Calculated properties

1. Cs2PdH4 (P42/mnm, tetragonal), +3.6% strain applied along the [001] axis: LDA average volume per atom 22.1 Å^3/atom
2. Ga4BSb5 (R3m, rhombohedral): WC calculated Eg 0.00 eV
3. BaAs2Bi (C2/m, monoclinic): PET-OMat-S (machine-learned potential) average volume per atom 32.7 Å^3/atom
4. SrBe2PAs (I4mm, tetragonal): PBEsol (remark: without LO-TO splitting) ω_max(Γ) 549 cm-1
5. TiAuAl (P-62m, hexagonal): PBEsol (remark: without LO-TO splitting) ω_max(Γ) 317 cm-1
6. MnGaP2O8 (C2): r2SCAN maximum site-projected spin moment 3.341 Bohr magnetons
7. RbNaZn2As2 (P-3m1), on the lattice of RbNaZn2P2: LDA calculated Eg 0.56 eV
8. SrPdAuGe2 (F222, orthorhombic): PBEsol average volume per atom 20.1 Å^3/atom
9. Zr3Ga (Pm-3m): PET-MAD-S 1.6 (machine-learned potential) average volume per atom 20.5 Å^3/atom
10. La6P4TeSe (C2/m, monoclinic): LDA electronic density of states near the Fermi level (within about 0.4 eV) 0.302 states/eV per atom, mixing energy relative to La3P2Te and La3P2Se in the Immm structure 2.006 meV per atom
11. Al3B3As4Sb2 (P3m1, trigonal), +1.5% (0001) biaxial strain: r2SCAN calculated Eg 0.00 eV
12. Cd2MnCl6 (P-31m, trigonal): optB86b-vdW maximum site-projected spin moment 4.434 Bohr magnetons
13. IrWO5 (I4mm, tetragonal): PET-OMat-S (machine-learned potential) average volume per atom 18.2 Å^3/atom
14. gallium vanadate (Cmcm, orthorhombic): r2SCAN a 5.576 Å, lattice parameter b 8.193 Å, length of lattice vector c 6.017 Å, calculated density 4.462 g/cm^3, mean NN distance 1.747 Å, mean bond length at the Ga site for 6-fold coordination 1.984 Å
15. H2HgF4 (C2/m, monoclinic): HSE06+D3 (remark: doubtful: two programs disagree under rVV10) lattice parameter b 4.478 Å, shortest center-to-vertex distance in the Hg coordination polyhedron 2.119 Å, longest Hg–neighbour distance in the first coordination sphere 2.119 Å
16. Ga5AlAs2Sb4 (P3m1): PBEsol isotropic shear modulus μ (Hill approximation) 31.65 GPa, Hill-averaged Young's modulus 79.87 GPa, c11 102.5 GPa, c12 34.96 GPa, c13 29.13 GPa, c33 111.2 GPa
17. AgAsSnS4 (Imma, orthorhombic): PBEsol compression modulus 72 GPa
18. InGaAlN3 (Cm): DD-RSH-CAM calculated lowest direct bandgap 2.730 eV
19. La2YLuO6 (P21/c, monoclinic): PBEsol me* 2.00 m_0
20. FrRbAg2Te2 (P-3m1, trigonal), +1.12% [11-20]/[1-100] shear strain: PBEsol (remark: without LO-TO splitting) ω_max(Γ) 140 cm-1
21. AuPdSn (F-43m, cubic): N12 average volume per atom 20.7 Å^3/atom
22. Cu6SiO8 (F-43m, cubic): SCAN (remark: doubtful: it includes the strain energy of another functional's geometry) formation energy from the elements -0.76 eV/atom
23. HfCl4 (I-42m): PET-OMAD-S+D3(BJ) (machine-learned potential) lowest zone-center optical phonon frequency (negative if imaginary) 70.82 cm-1
24. cobalt disilicide (I4/mcm, tetragonal): PBEsol electronic density of states near the Fermi level (within about 0.2 eV) 0.350 states/eV per atom
25. Y5B (R-3m): r2SCAN formation energy from the elements 0.03 eV/atom
26. silver gallium oxide (I-42d, tetragonal), +2.4% strain applied along the [110] axis: HSE06 average volume per atom 13.7 Å^3/atom [measured: unstrained AgGaO2 (Pna21): volume = 13.59 Å³/atom (293 K, diffraction)]
27. YMn2Sn2 (I4/mmm, tetragonal), constrained to the YMn2Ge2 lattice: PBEsol lowest zone-center optical phonon frequency (negative if imaginary) 77.56 cm-1
28. CdHfN2 (I-42d, tetragonal): HSE06 calculated Eg 2.46 eV
29. MgSn3O4 (I4mm, tetragonal): rVV10 average volume per atom 18.2 Å^3/atom
30. SnGeSi2O8 (Immm, orthorhombic): B3LYP calculated lowest direct bandgap 4.537 eV
31. LuScTe2BrCl (Pmm2), +3% biaxial strain in the (001) plane: HISS calculated Eg 1.92 eV
32. NaLiZnSe2 (Cm, monoclinic): GW (G0W0@PBE) calculated Eg 2.55 eV